Simulation summary

* BiO4Sc [Cmmm]: r2SCAN meta-GGA reflectance at 589 nm 18.97 %, refractive index n (λ = 589 nm) 2.501, extinction coefficient k at 589 nm 0.298, refractive index n (λ = 193 nm) 2.599
* Fe2LaSn [P63/mmc]: DFT (PBEsol) Hill shear modulus 35.29 GPa, polycrystalline Young's modulus (Hill) 92.75 GPa, elastic stiffness c11 171.6 GPa, elastic stiffness c12 99.80 GPa, elastic stiffness c13 39.28 GPa, elastic stiffness c33 101.9 GPa
* O8V2W [P1], P1 site ordering, fraction of unlike pairs = 75%: DFT (PBEsol) formation energy -2.3 eV per atom
* Co3Cu2Nb4Ni3 [Pm], (001)-plane biaxial strain: +1.6%: HSE06 hybrid DFT E_strained − E_unstrained 6.796 meV atom⁻¹, mean in-plane stress σ_∥ (positive = tensile) 5.238 GPa
* Cu2S2Se2SiZn [Fmm2], under 4 GPa: HSE06 hybrid DFT calculated min. direct gap 2.206 eV, directionally averaged hole effective mass (harmonic mean) 0.467 mₑ
* Co2GaGeNb2 [Pmc21]: MACE-MPA-0 (machine-learned potential) formation energy -0.4 eV per atom
* Al2Ge2O7 [C2/m], under 9 GPa: DSH calculated E_gap 7.7 eV
* ClGeH3 [Cmc21], under 4 GPa: r2SCAN+D3(BJ) volume per atom 13 Å3/atom
* Sc3TlO [Pm-3m]: DFT (PBEsol) incompressibility 110 GPa
* Ir2NiPt [P4/mmm]: SevenNet-l3i5 (machine-learned potential) volume per atom 14 Å3/atom
* CS2 [P42/mnm]: DD-r2SCANH calculated E_gap 5.8 eV
* GaIr3Mg2 [R-3m]: HSE06 hybrid DFT elastic stiffness c33 292.4 GPa, elastic stiffness c44 59.09 GPa, Poisson's ratio (Voigt–Reuss–Hill average) 0.362, polycrystalline longitudinal sound velocity 4.580 km s⁻¹, polycrystalline transverse sound velocity 2.132 km s⁻¹, θ_D from elastic constants 283.4 K
* CoRuTa [P63/mmc]: r2SCAN meta-GGA calculated E_gap 0.0 eV
* AgHgRbSe2 [I-4m2]: PET-OMAD-S (machine-learned potential) elastic stiffness c44 5.63 GPa, Poisson's ratio (Voigt–Reuss–Hill average) 0.343, polycrystalline longitudinal sound velocity 2.369 km s⁻¹, polycrystalline transverse sound velocity 1.158 km s⁻¹, θ_D from elastic constants 130.1 K
* B2 VRu [Pm-3m], -1.2% uniaxial strain along [111]: DFT-LDA volume per atom 13 Å3/atom; vs experiment: unstrained VRu (Pm-3m): volume = 13.37 Å³/atom (diffraction)
* Al4RhScSn [P4/mmm], (100)-plane biaxial strain: -1%: r2SCAN meta-GGA calculated E_gap 0.0 eV
* Al3As7In2Tl2 [R3m]: SevenNet-0 (machine-learned potential) formation energy -0.2 eV per atom
* La2TaPt4Si3 [P-4m2]: HSE06 hybrid DFT volume per atom 19 Å3/atom
* C4H10N4O2 [P-1], under 4 GPa: HSE06+D3 maximum first-shell bond length around nitrogen 1.021 angstrom, ΔV/V -14.69 %
* Al2As6BGaIn2 [P1], Cm site ordering, fraction of unlike pairs = 50%: r2SCAN meta-GGA volume per atom 23 Å3/atom
* HfMg2O6Sb [R3]: DFT (PBEsol) formation energy -2.6 eV per atom
* Ag2GeS3 [Cc]: r2SCAN meta-GGA volume per atom 22 Å3/atom; vs experiment: Ag2GeS3 (Cmc21): volume = 22.06 Å³/atom (diffraction)
* PtRh3Y4 [P4/mmm], +3% biaxial strain parallel to (110), zero out-of-plane strain: r2SCAN meta-GGA density of states within about 0.2 eV of the Fermi energy 0.510 states/eV per atom, mean in-plane stress σ_∥ (positive = tensile) 6.950 GPa
* As4Hf2Ni4Zr [I-42m]: MACE-MPA-0 (machine-learned potential) volume per atom 17 Å3/atom
* SSe5SnZr2 [Cm], (001)-plane biaxial strain: -0.8%: r2SCANh calculated E_gap 0.8 eV
* Nb4Ti [C2/m], uniaxial [100] strain of +0.8%: vdW-DF-cx density of states within about 0.2 eV of the Fermi energy 1.447 states/eV per atom
* AsBaO6Sb [P312]: DFT (PBEsol) elastic stiffness c33 125.9 GPa, elastic stiffness c44 37.48 GPa, Poisson's ratio (Voigt–Reuss–Hill average) 0.304, polycrystalline longitudinal sound velocity 5.546 km s⁻¹, polycrystalline transverse sound velocity 2.942 km s⁻¹, θ_D from elastic constants 400.0 K
* Au5Hf [Cmmm]: HSEsol calculated E_gap 0.0 eV
* Ni5Rh4Ru [P3m1], (0001)-plane biaxial strain: +0.75%: PBEsol+DMFT calculated E_gap 0.0 eV
* CrHgO2 [R-3m]: DFT (PBEsol) magnetic moment 0.6 Bohr magnetons per atom
* Cu2Pt4S3Se3 [P3m1]: MACE-MPA-0 (machine-learned potential) formation energy -0.2 eV per atom
* CoPd5Si3 [I-4m2]: BEEF-vdW density of states within about 0.2 eV of the Fermi energy 0.410 states/eV per atom